DFT results

1. MgLaSn in Fmmm: SOGGA11 cell volume per atom 29.9 Å3/atom
2. LaScNiS3 in P21/m: DFT (PBEsol) cell volume per atom 19.0 Å3/atom
3. Ir3Pt2Pd in P-1: DFT (r2SCAN) cell volume per atom 14.6 Å3/atom
4. V2Cr3MoMn6 in I4mm: DFT (PBEsol) cell volume per atom 11.3 Å3/atom
5. Zr4Ta2Si4C in C2/m: BEEF-vdW cell volume per atom 18.6 Å3/atom
6. L12 CrCo3: MACE-MPA-0 (machine-learned potential) cell volume per atom 11.0 Å3/atom
7. AlBiV2O8 in P-1: DFT (r2SCAN) cell volume per atom 11.4 Å3/atom
8. CaPtGe in P213: DFT (r2SCAN) cell volume per atom 22.5 Å3/atom [measured: CaPtGe (Pnma): volume = 19.59 Å³/atom (diffraction)]